crystal; space group; system; theory; result; experiment
rhombohedral UGd₆O₁₂; -; -; GGA-PBEsol; "shear modulus (Hill average) 59.65 GPa; Young's modulus (Hill average) 157.0 GPa; elastic constant C11 226.5 GPa; elastic constant C12 121.3 GPa; elastic constant C13 88.34 GPa; elastic constant C33 233.3 GPa"; -
CSe2; P42/mnm; at 3 GPa; rev-vdW-DF2; calculated smallest direct gap 1.581 eV; -
AgPt₄Y; F-43m; -; LDA (VWN); density of states within about 0.2 eV of the Fermi level 0.676 states/eV per atom; -
anatase-type SnO2; I41/amd; -; SevenNet-0 (machine-learned potential); "shear modulus (Hill average) 39.80 GPa; Young's modulus (Hill average) 108.7 GPa; energy relative to the Pbca structure 14.55 meV/atom; Poisson's ratio (Hill average) 0.366; longitudinal speed of sound in a polycrystal 5.669 km/s; transverse speed of sound in a polycrystal 2.607 km/s"; "SnO2 (P42/mnm): Young's modulus 230 GPa (typical, dense ceramic), Poisson's ratio 0.29 (298 K), transverse speed of sound 3.809 km/s (single crystal, Voigt-Reuss-Hill average of ultrasonic elastic constants); SnO2 (rutile, P42/mnm): shear modulus 101.8 GPa, longitudinal speed of sound 7.02 km/s"
ordered Hf₀.₅Zr₀.₅Si₀.₅Ge₀.₅; P2₁/m; -; PBEsol+SOC; calculated band gap 0.00 eV; -
NbCa₂O₄; I4/mmm; -; SevenNet-0 (machine-learned potential); formation energy -2.74 eV/atom; -
SiSn; F-43m; +1.5% biaxial strain in the (111) plane; GW (G0W0@r2SCAN); calculated band gap 0.73 eV; -
ordered In₀.₇₅Ga₀.₂₅As; Amm2; +4.5% isotropic strain within the (001) plane; GGA-PBEsol; "longest distance from As to its first shell of neighbours 2.729 Å; strain normal to the (001) plane -4.173 %"; -